With DFT-PBEsol, we obtain for Pt3Ge [Imma] a calculated band-gap energy of 0.00 eV. With r2SCAN+SOC, we obtain for LiLu2NbO6 [P2_1/c] (+1.6% (010) biaxial strain) a calculated band-gap energy of 3.89 eV. Calculations on TiAu2 [I4/mmm] with PBEsol+DMFT yield a calculated band-gap energy of 0.00 eV. Calculations on chalcopyrite-type ZnSnSb2 (-2% (110) biaxial strain) with HSEsol+SOC yield a calculated band-gap energy of 0.30 eV. In experiments on unstrained ZnSnSb2 (I-42d), the band gap is 0.4 eV. Calculations on Cs2IrF5 [P4/mmm] with r2SCAN+rVV10 yield a calculated band-gap energy of 0.84 eV. With GW (G₀W₀@r2SCAN), we obtain for In3IrO6 [R-3] a calculated band-gap energy of 0.92 eV. Calculations on Fe3Co3Mn2 [Fmmm] with PBEsol+DMFT yield a calculated band-gap energy of 0.00 eV. With HSE06+D3, we obtain for C10H10Cl2ZnN6O2 [P-1] (using the C10H10Cl2HgN6O2 cell parameters) a calculated band-gap energy of 3.73 eV. Calculations on YS2 [P2_1/c] with DFT (LDA) (remark: doubtful: the gap is so narrow that the bands may be crossed or inverted) yield a calculated band-gap energy of 0.06 eV. With OFR2, we obtain for VTaMoMn [P4_2/mmc] a calculated band-gap energy of 0.00 eV. Calculations on A15 V3Au ((111) plane strained biaxially by +1.5%, remaining dimensions unchanged) with DFT-PBEsol yield a calculated band-gap energy of 0.00 eV. Experimentally, unstrained V3Au (A15, Pm-3n) has a band gap of 0 eV (a metal, no gap). Calculations on HfTi2Cr2N5 [R3m] (+0.8% (0001) biaxial strain) with PBEsol+DMFT yield a calculated band-gap energy of 0.00 eV. With BEEF-vdW, we obtain for LaCr2Si2 [I4/mmm] (+1.6% strain along [110], no Poisson relaxation) a calculated band-gap energy of 0.00 eV. With DFT-HSE06, we obtain for MoNi5Al4 [P4/mmm] ((001) plane strained biaxially by +1.5%, remaining dimensions unchanged) a calculated band-gap energy of 0.00 eV. Calculations on C18H8N4O2 [C2/m] (at a pressure of 1 GPa) with PBEsol+D3(BJ) yield a calculated band-gap energy of 1.20 eV. Calculations on Y2Pd3ZnSi4 [P-4m2] (-2% biaxial strain in the (001) plane) with DFT-HSE06 yield a calculated band-gap energy of 0.00 eV.